rigid-ion Morse (force field) run on MnZrO3 (space group R3c) (remark: without LO-TO splitting) finished: ω_max(Γ) = 872 cm^-1
rVV10 run on CO2 (space group P42/mnm) (remark: without LO-TO splitting) finished: ω_max(Γ) = 2274 cm^-1 [observed: CO2 (alpha-CO2 (cubic), Pa-3): highest zone-centre phonon = 2344 cm⁻¹ (film, 65 K, infrared transmission spectroscopy)]
PBEsol run on Ba4PtPd (space group C2/m) (remark: without LO-TO splitting) finished: ω_max(Γ) = 107 cm^-1
PBEsol run on Rb2SnH5F (space group I4mm) (remark: without LO-TO splitting) finished: ω_max(Γ) = 1566 cm^-1
optB88-vdW run on Au3AsSeS2 (space group Cm) (remark: without LO-TO splitting) finished: ω_max(Γ) = 358 cm^-1
HSE06 run on BaRu2BiP (space group I4mm) (remark: without LO-TO splitting) finished: ω_max(Γ) = 371 cm^-1
PBEsol run on GeSiO3 (space group P2/c) (remark: without LO-TO splitting) finished: ω_max(Γ) = 1165 cm^-1
PET-OMat-S (machine-learned potential) run on Fe2AlS2 (space group I4/mmm) (remark: without LO-TO splitting) finished: ω_max(Γ) = 386 cm^-1
rev-vdW-DF2 run on Cl (space group Cmce) (remark: without LO-TO splitting) finished: ω_max(Γ) = 455 cm^-1 [observed: highest zone-centre phonon = 540 cm⁻¹ (15 K, Raman spectroscopy)]
PBEsol run on KGa6 (space group Pm-3m) (remark: without LO-TO splitting) finished: ω_max(Γ) = 350 cm^-1
PET-OMat-S (machine-learned potential) run on CrRuFeGa (space group F-43m) (remark: without LO-TO splitting) finished: ω_max(Γ) = 240 cm^-1
PET-OMat-S (machine-learned potential) run on CrRh12Zn3 (space group P4/mmm) (remark: without LO-TO splitting) finished: ω_max(Γ) = 228 cm^-1